When NaPO3 in R3m is calculated with DFT-LDA (remark: doubtful: it includes the strain energy of another functional's geometry), the formation energy is -2.2 eV/atom. Experimentally, NaPO3 (phase not stated) has a formation enthalpy of -288.6 kcal/mol, or -2.503 eV/atom (298 K). We ran DFT (PBE) on Si6GeSn5 in P3m1 and found that its incompressibility is 57 GPa. We ran DFT (PBE) on W4S7Se in Pm (uniaxial [010] strain of +1%) (remark: doubtful) and found that its m_e* is 0.64 m_e. We ran rev-vdW-DF2 on Ti2Si3C3Sn2 in P3m1 and found that its magnetic moment per atom is 0.1 Bohr magnetons per atom. We ran GW (G0W0@PBE) on perovskite SnBaO3 and found that its theoretical energy gap is 2.2 eV. Measurements on it find a band gap of 3.0 eV (cubic perovskite, indirect, approximate). We ran r2SCAN meta-GGA on GaTi2 in P63/mmc (under an applied pressure of 7.5 GPa) and found that its atomic volume is 15 A^3/atom. Experimentally, GaTi2 (P63/mmc) at ambient pressure has a volume of 16.15 Å³/atom (diffraction). When Cd5HgZn2Se8 in P3m1 is calculated with PBE+D3(BJ), the theoretical energy gap is 0.3 eV. When Al4PbMgO8 in F-43m (using the MgCdAl4O8 cell parameters) is calculated with DFT (PBEsol), the incompressibility is 220 GPa. We ran DFT (PBEsol) on CuCdO2 in Pmc21 and found that its magnetic moment per atom is 0.2 Bohr magnetons per atom. We ran DFT (PBEsol) on Ba2AlTaO6 in P4/mmm (remark: doubtful) and found that its directional harmonic mean hole mass ⟨1/m_h*⟩⁻¹ is 1.341 m_e. We ran PBE+D3 on AgCuSnSe3 in Cm (-1.5% uniaxial strain along [100]) and found that its atomic volume is 25 A^3/atom. When SbB2N3 in Cm is calculated with DFT (PBE) (remark: doubtful: the result may have an error that comes from the set-up or the analysis), the Sb-site bond distance averaged over the first neighbor shell is 2.144 angstrom.